Simulation summary

## C10H6Te2 (P-1)
HSE06+D3 results
V/N: 13.2 A^3/atom
observed: volume 13.11 Å³/atom (298 K, diffraction)

## Ag2CuGa2 (I4mm)
r2SCAN results
theoretical density: 8.815 g/cm3
⟨d_NN⟩: 2.617 Å
length of lattice vector a: 3.374 Å
cell length c: 13.86 Å
first-shell ⟨d⟩ at the Ga site: 2.859 Å